BiTeI, sheet / GGA-PBE / calculated electronic band gap 1.5 eV
Ga3AlN2P2 [P3m1] / PET-OMat-S (machine-learned potential) / lowest zone-centre optic mode frequency (negative when imaginary) 62.32 cm-1
c-BP / rev-vdW-DF2 / volume per atom 12 Å³/atom [expt.: volume 11.68 Å³/atom (diffraction)]
Sr2HfNbO6 [P4/mmm] / SevenNet-l3i5 (machine-learned potential) / volume per atom 14 Å³/atom
NbFeSb [F-43m], +1.5% uniaxial strain along [001] / GGA-PBEsol / density 8.715 g cm⁻³ / average nearest-neighbor distance 2.558 Å / smallest first-neighbour distance of antimony 2.558 Å / longest Sb–neighbour distance in the first coordination sphere 2.558 Å / average transverse strain -0.343 %
Co2PtNiSi4 [Pm], under uniaxial strain of -1.2% in the [010] direction / GFN1-xTB (tight binding) (remark: doubtful: it relaxed to a cell whose proportions differ from the given one's by over 8%) / volume per atom 14 Å³/atom
Si2CGe [Pmn2_1], -2.25% (001) biaxial strain / GGA-PBE / volume per atom 15 Å³/atom
Cd2PI [P3m1], under uniaxial strain of +1% in the [11-20] direction / LDA / lowest zone-centre optic mode frequency (negative when imaginary) 27.56 cm-1
cubic perovskite SrTiO3, optimized from Pm-3m input geometry / GW (G₀W₀@PBE) / calculated smallest direct gap 3.734 eV [expt.: smallest direct gap 3.85 eV (spectroscopic ellipsometry at room temperature)]
σ-Ta2Al [P42/mnm], +0.5% uniaxial strain along [110] / EAM (force field) / energy difference ΔE with respect to the unstrained lattice 0.193 meV atom⁻¹ / uniaxial stress (tension positive) 0.671 GPa
Ruddlesden-Popper Sr2ZrO4 [I4/mmm], -1.6% uniaxial strain along [001] / LDA / calculated electronic band gap 3.0 eV
In2GaNAs2 [P3m1], at 4.5 GPa / PET-OMat-S (machine-learned potential) / volume per atom 22 Å³/atom